When monoclinic NaLiSnAs2 (space group C2/m) is calculated with r²SCAN+rVV10, the Sn 5s electron count per atom (filled states) is 1.3, the occupied Sn 5s band center relative to the valence band maximum is -7.81 eV, the Sn 5p electron count per atom (filled states) is 2.3, the As 4s electron count per atom (filled states) is 1.7, the occupied As 4s band center relative to the valence band maximum is -10.19 eV and the As 4p electron count per atom (filled states) is 4.1.
We ran DFT-r2SCAN on hexagonal SrRh2 (space group P6_3/mmc) and found that its width of the hyperbolic frequency range is 0.00 eV and its mean imaginary part of the interband dielectric function from 800 to 2500 nm is 45.
When monoclinic CuScW2O8 (space group C2/c) is calculated with DFT-HSE06, the calculated smallest direct gap is 2.04 eV, the calculated E_g^SOC is 1.85 eV and the calculated E_g^dir (with SOC) is 2.01 eV.
We ran DFT-r2SCAN on trigonal Sc2AuGa3 (space group P3m1) and found that its elastic constant C11 is 188 GPa, its elastic constant C12 is 90.0 GPa, its elastic constant C13 is 48.2 GPa, its elastic constant C33 is 141 GPa, its elastic constant C44 is 68.5 GPa and its elastic constant C14 is -4.9 GPa.
When triclinic C8H12Cl6CuN4S2 (space group P-1) is calculated with r²SCAN+rVV10, the calculated band gap is 1.11 eV.
We ran DFT-r2SCAN on hexagonal IrZn3 (space group P6_3/mmc) and found that its ε_2^inter(0.5 eV) is 93, its ε_2^inter(0.75 eV) is 45, its ε_2^inter(1 eV) is 27, its ε_2^inter(1.25 eV) is 28, its ε_2^inter(1.5 eV) is 19 and its ε_2^inter(2 eV) is 13.
We ran DFT-r2SCAN on tetragonal LaCr2P2 (space group I4/mmm) and found that its absolute value of eQV_zz/h at the chromium nucleus is 9.71 MHz, its max. NQR freq. (Cr) is 4.86 MHz, its main component V_zz of the EFG tensor at P is 2.79 ×10²¹ V/m² and its asymmetry parameter η of the P EFG tensor is 0.00.
When rhombohedral Mn2FeCr3O8 (space group R-3m) is calculated with r²SCAN+U, the electron DOS mass m_de is 16 m₀, the conduction-band effective DOS at room temperature is 1.6e+21 per cm³, the ΔE to next CB (same spin) is 0.00 eV, the effective mass of a hole (m*_h) is 5.0 m₀, the hole density-of-states effective mass is 5.2 m₀ and the N_V (300 K) is 3e+20 per cm³.
When triclinic WSb2O6 (space group P-1) is calculated with DFT-r2SCAN, the calculated smallest direct gap is 1.82 eV and the calculated E_g^SOC is 1.80 eV. Measurements on WSb2O6 (P-1) find a band gap of 2.38 eV (nanostructure, UV-vis absorption edge of a suspension).
We ran DFT-HSE06 on monoclinic ZrNbTe4 (space group P2/m) and found that its size of the largest magnetic moment inside any niobium atomic sphere is 0.70 Bohr magnetons.
When tetragonal SrAu2Zn4 (space group P4_2/mnm) is calculated with DFT-r2SCAN, the elastic constant C11 is 85.2 GPa, the elastic constant C12 is 73.8 GPa, the elastic constant C13 is 76.0 GPa, the elastic constant C33 is 121 GPa, the elastic constant C44 is 30.3 GPa and the elastic constant C66 is 27.7 GPa.
When C13H6F5N (space group P-1) is calculated with DFT-HSE06, the calculated band gap is 3.10 eV.
When triclinic Zn2Mn(PO4)2 (space group P-1) is calculated with r²SCAN+U, the electron DOS mass m_de is 0.29 m₀, the conduction-band effective DOS at room temperature is 4e+18 per cm³, the ΔE to next CB (same spin) is 1.33 eV, the opposite-spin CB edge relative to the overall CB minimum is 0.06 eV, the effective mass of a hole (m*_h) is 6.3 m₀ and the hole density-of-states effective mass is 5.7 m₀.
When tetragonal Sc3FePd2 (space group P4/mmm) is calculated with DFT-r2SCAN, the DOS(E_F) is 0.75 per eV per atom.
When triclinic C23H34O3 (space group P1) is calculated with r²SCAN+rVV10, the formation energy from the elements is -0.20 eV/atom.
When triclinic In2CrSnCl6 (space group P-1) is calculated with r²SCAN+U+rVV10, the net magnetization is 0.00 Bohr magnetons per atom.
We ran DFT-HSE06 on monoclinic Hf2ZrPd2Cu2As4 (space group Pm) and found that its calculated band gap is 0.00 eV.
When perovskite CrPuO3 is calculated with r²SCAN+U, the net magnetization is 1.00 Bohr magnetons per atom.
When triclinic C5H6O4 (space group P-1) is calculated with r²SCAN+rVV10, the C 2p electron count per atom (filled states) is 2.5, the occupied C 2p band center relative to the valence band maximum is -4.33 eV, the H 1s electron count per atom (filled states) is 0.6, the occupied H 1s band center relative to the valence band maximum is -5.02 eV, the O 2p electron count per atom (filled states) is 4.7 and the occupied O 2p band center relative to the valence band maximum is -3.38 eV.
When Au3Zn4 (space group Immm) is calculated with DFT-r2SCAN, the (ρλ)_max (worst transport axis) is 12.5 ×10⁻¹⁶ Ω m².
When orthorhombic Sc2Zn3Si (space group Fmmm) is calculated with DFT-r2SCAN, the net magnetization is 0.07 Bohr magnetons per atom.
When Hf4AgN2 (space group Cmcm) is calculated with DFT-r2SCAN, the main component V_zz of the EFG tensor at Ag is 9.46 ×10²¹ V/m², the asymmetry parameter η of the Ag EFG tensor is 0.56, the main component V_zz of the EFG tensor at N is 0.44 ×10²¹ V/m², the asymmetry parameter η of the N EFG tensor is 0.96, the absolute value of eQV_zz/h at the nitrogen nucleus is 0.216 MHz and the max. NQR freq. (N) is 0.214 MHz.
When BiI2Cl (space group C2/m) is calculated with r²SCAN+rVV10, the m_e* along b is 0.29 m₀, the electron effective mass along an axis tilted 6 degrees from [101] is 1.2 m₀ and the electron effective mass along an axis tilted 7 degrees from [10−1] is 3.1 m₀.
We ran DFT-HSE06 on CuRh3O6 (space group R3) and found that its calculated band gap is 0.75 eV.